Computed values

HSE12s+SOC gives Ba2CoAgC in P4/mmm (at 6 GPa) (remark: doubtful: the cells may be in different spin or electronic states, so their differences needn't come from the stated change) a DOS within ~0.2 eV of E$_F$ of 0.501 states/eV per atom.
hybrid DFT (HSE06) predicts that AlGa$_3$InN$_5$ in R3m, #160 has a mass per unit volume of 5.847 g cm⁻³, an average distance from each atom to its closest neighbor of 1.942 Å, an a of 3.226 Å, a lattice parameter c of 39.80 Å and an average distance from the N site to its 4 nearest neighbors of 1.982 Å.
DFT (PBEsol) predicts that ZrTaSi2 in P21/m has a formation energy per atom of -0.74 eV atom⁻¹.
HISS+SOC predicts that AlZn$_2$Nb in P4/mmm, #123 has a calculated E$_g$ of 0.00 eV.
PET-OMAD-S (machine-learned potential) gives Pb7Sn3 in C2/m (+1% biaxial strain in the (001) plane) a mean atomic volume of 29.1 Å^3/atom.
hybrid DFT (HSE06) predicts that ZnRhIrTa in I$\bar{4}$m2, #119 has a calculated E$_g$ of 0.00 eV.
HSE12 predicts that AlGa$_2$In$_2$As$_5$ in R3m, #160 has a calculated E$_g$ of 0.99 eV.
DFT (PBEsol) predicts that InC$_3$O$_6$H$_3$ in R3m, #160 has a K$_0$ of 88 GPa.
HSEsol gives WRuCN in Pmn2$_1$, #31 a calculated E$_g$ of 0.00 eV.
r²SCAN+D3(BJ) gives Cd$_2$MgBeTe$_4$ in P$\bar{4}$2m, #111 a formation energy per atom of -0.60 eV atom⁻¹.
DFT (r2SCAN) predicts that PtRu$_3$Lu$_2$ in R$\bar{3}$m, #166 has a lowest optical-branch frequency at the BZ center (negative for an imaginary mode) of 81.20 cm⁻¹.
optB86b-vdW predicts that Mn$_3$CoB$_2$ in Fmm2, #42 has a net magnetic moment μ of 0.53 μ_B/atom.
MS0 predicts that trigonal Pt3TeSSe4 in #156 (remark: doubtful: it includes the strain energy of another functional's geometry) has a formation energy per atom of -0.37 eV atom⁻¹.
PET-OMat-S (machine-learned potential) predicts that β-silver cadmium iodide in I$\bar{4}$2m, #121 has a mean atomic volume of 40.5 Å^3/atom.
DFT (r2SCAN) predicts that PbCdAsSb in Cc, #9 has a mass per unit volume of 6.462 g cm⁻³, an average distance from each atom to its closest neighbor of 2.719 Å, an a of 9.099 Å, a unit-cell edge length b of 9.101 Å, a lattice parameter c of 7.823 Å and a lattice angle β of the conventional cell of 125.0 deg.
DFT (r2SCAN) gives AlGaPSb in I2$_1$2$_1$2$_1$, #24 (remark: without LO-TO splitting) an ω$_{max}$(Γ) of 383 cm⁻¹.
DFT (PBEsol) gives Li8Po3Te in Pm-3m an orientationally averaged electronic relative permittivity ε$_r$,∞ of 5.709, a directionally averaged long-wavelength refractive index of 2.389 and an extraordinary minus ordinary refractive index of 0.000.
DFT (PBEsol) predicts that In$_2$K$_2$Si$_3$GeO$_{12}$ in P1, #1 has a K$_0$ of 102 GPa.
DFT (PBEsol) gives Pt$_2$Cs$_3$FrH$_4$ in Amm2, #38 an orientationally averaged electronic relative permittivity ε$_r$,∞ of 5.296 and a directionally averaged long-wavelength refractive index of 2.301.
Measurements on Cd0.5Zn0.5S0.5Se0.5 (wurtzite, P63mc) find a band gap of 2.45 eV (film, 300 K, optical transmission). HISS gives CdZnSSe in Cm, #8 (biaxial ε$_∥$ = -0.5%, (001) plane) a calculated minimum direct band gap of 2.551 eV.
r²SCAN+D3(BJ) predicts that Ba$_4$O$_3$ in P$\bar{4}$3m, #215 (+3.6% (111) biaxial strain, out-of-plane dimension fixed) has a ΔE vs. the undeformed cell of 18.99 meV atom⁻¹ and an average in-plane stress (σ$_{xx}$ + σ$_{yy}$)/2 (tensile > 0) of 2.515 GPa.
Measurements on Si0.8Ge0.2 (alloy, Fd-3m) find a thermal conductivity of 9 W/(m K) (298 K, bulk alloy, approximate). DFT (PBEsol) predicts that GeSi$_4$ in Imm2, #44 has a lowest optical-branch frequency at the BZ center (negative for an imaginary mode) of 88.24 cm⁻¹, a lattice thermal conductivity at 300 K, averaged over x, y and z of 49.51 W/m·K and an average κ$_L$ at 300 K (isotopically pure) of 53.22 W/m·K.
DFT (PBEsol) gives Al$_2$Hf$_4$Si$_3$Ge in Cm, #8 a formation energy per atom of -0.67 eV atom⁻¹.
MACE-MPA-0 (machine-learned potential) gives ZrWMoN2 in Cc a formation energy per atom of -0.68 eV atom⁻¹.